{"compound": "Zn2Cd4SeTe5", "space_group": "P3m1", "method": "DFT-r2SCAN", "remark": "without LO-TO splitting", "highest-frequency Γ mode without LO–TO splitting [cm^-1]": 216}
{"compound": "Mg3Cd2HgTe6", "space_group": "P3m1, No. 156", "method": "PET-MAD-S 1.6 (machine-learned potential)", "B0 [GPa]": 37}
{"compound": "SnGeTi2O6", "space_group": "Pm, No. 6", "method": "r²SCAN+rVV10", "mean bond length at the Sn site for 3-fold coordination [Å]": 2.171, "mean bond length at the Ge site for 3-fold coordination [Å]": 2.039}
{"compound": "Zr4NiGe", "space_group": "I422, No. 97", "method": "DFT-r2SCAN", "electronic DOS in a window of about ±0.2 eV centered on the Fermi energy [states/eV per atom]": 1.093, "directionally averaged bare plasma frequency [eV]": 2.989, "Drude ħω_p (ab-plane component) [eV]": 2.799, "c-axis unscreened plasma energy [eV]": 3.336, "direction-averaged ρλ [10⁻¹⁶ Ω m²]": 15.63, "ρ0λ within the basal plane [10⁻¹⁶ Ω m²]": 16.37}
{"compound": "TiZrGe2Si2", "space_group": "F222", "method": "PET-MAD-S 1.6 (machine-learned potential)", "GH [GPa]": 78.32, "Young's modulus E in the Hill approximation [GPa]": 190.6, "VRH Poisson's ratio": 0.217, "polycrystalline longitudinal sound velocity [km/s]": 6.117, "shear sound speed (polycrystalline) [km/s]": 3.677, "Debye temperature derived from elastic moduli [K]": 477.8}
{"compound": "Cu5ZnSe", "space_group": "P4/mmm, No. 123", "method": "DFT-HSE06", "average volume per atom [A^3/atom]": 14.1}
{"compound": "w-AlN", "system": "ε_biax = -2.25% in the (11-20) plane", "method": "DFT-PBEsol", "elastic strain energy [meV atom⁻¹]": 13.01, "average in-plane stress (tensile positive) [GPa]": -8.658}
{"compound": "LaScGa2", "space_group": "P4/mmm, No. 123", "system": "+1% strain along the [001] axis, no transverse cell relaxation", "method": "DFT-r2SCAN", "⟨dNN⟩ [Å]": 3.006, "shortest center-to-vertex distance in the La coordination polyhedron [Å]": 3.287, "d_max from La to its first coordination shell [Å]": 3.597}
{"compound": "alpha-PbO2", "space_group": "Pbcn, No. 60", "system": "sheared by +2.4% between the [001] and [100] axes", "method": "PET-MAD-S 1.6 (machine-learned potential)", "elastic strain energy [meV atom⁻¹]": 1.314, "shear stress τ [GPa]": 1.281}
{"compound": "CaF2", "space_group": "Pnma, No. 62", "method": "DFT-HSE06", "computed lowest direct bandgap [eV]": 10.02, "expt.": "CaF2 (Fm-3m): smallest direct gap = 12.1 eV (far-UV reflectance)"}
{"compound": "CuAgHgSnSe2Te2", "space_group": "C2, No. 5", "system": "ε_biax = -0.8% in the (010) plane", "method": "DFT (LDA)", "electronic DOS in a window of about ±0.2 eV centered on the Fermi energy [states/eV per atom]": 0.115}
{"compound": "LaTiRh2Zn", "space_group": "I-4m2", "system": "on the lattice of LaTiPt2Zn", "method": "SevenNet-l3i5 (machine-learned potential)", "lowest zone-centre optic mode frequency (negative when imaginary) [cm^-1]": 44.01}
{"compound": "Te", "space_group": "P3221", "method": "HSE06+D3", "remark": "without LO-TO splitting", "highest-frequency Γ mode without LO–TO splitting [cm^-1]": 189, "expt.": "Te (phase not stated): highest zone-centre phonon = 142 cm⁻¹ (single crystal, 300 K, transverse mode, E perpendicular to c, infrared reflectivity oscillator fit)"}
{"compound": "ordered Mg0.75Zn0.25Se", "space_group": "Amm2, No. 38", "system": "ε_biax = -1% in the (010) plane", "method": "WC", "computed bandgap energy [eV]": 2.01}
{"compound": "Rb3AgF4", "space_group": "Immm, No. 71", "method": "PET-MAD-S 1.6 (machine-learned potential)", "GH [GPa]": 7.17, "Young's modulus E in the Hill approximation [GPa]": 19.95, "highest phonon frequency at q = 0 for the cell used in the calculation [cm^-1]": 327.9, "VRH Poisson's ratio": 0.392, "polycrystalline longitudinal sound velocity [km/s]": 3.015, "shear sound speed (polycrystalline) [km/s]": 1.273}
{"compound": "In4S2Te3Se", "space_group": "P1", "system": "+2% biaxial strain in the (010) plane", "method": "SevenNet-0 (machine-learned potential)", "average volume per atom [A^3/atom]": 34.7}